Simulation summary

InTaN2O (C2/m); rVV10; computed lowest direct bandgap 0.787 eV
B27 TiSi, -1.5% uniaxial strain along [010]; PBE; average volume per atom 14.8 Å³ per atom
hexagonal B2 Fe2 Ga1 (P6$_3$/mmc); PBE; net magnetic moment μ 0.46 Bohr magnetons per atom
orthorhombic Ba2 Cu3 La1 O7 (Pmmm), +3% biaxial strain in the (001) plane; PET-OMat-S (machine-learned potential); average volume per atom 14.7 Å³ per atom
cubic ordered Ge$_{0.125}$Si$_{0.875}$ (P$\bar{4}$3m); PBEsol (remark: without LO-TO splitting); highest Γ-point phonon frequency 498 cm⁻¹
schafarzikite (FeSb$_2$O$_4$); PBE; N(E) within ~0.4 eV of E$_F$ 0.376 states/eV per atom; spin polarization around the Fermi energy -88.73 %; highest spin moment of any atom 3.587 Bohr magnetons; vs experiment: ordered moment = 3.8 μB (for Fe, roughly, at 4.2 K, by neutron diffraction, on a powder)
orthorhombic ordered Ta$_{0.25}$Nb$_{0.75}$Bi (Pmm2), -1% uniaxial strain along [001]; PBE; a 3.853 Å; b-axis lattice constant 3.867 Å; cell length c 12.45 Å; ρ$_{calc}$ 11.60 g cm⁻³; average nearest-neighbor distance 2.885 Å; smallest first-neighbour distance of bismuth 2.881 Å
rhombohedral ordered In$_{0.5}$GaAl$_{0.5}$S$_3$ (R3); PBEsol+D3(BJ); CBM effective mass 0.11 m₀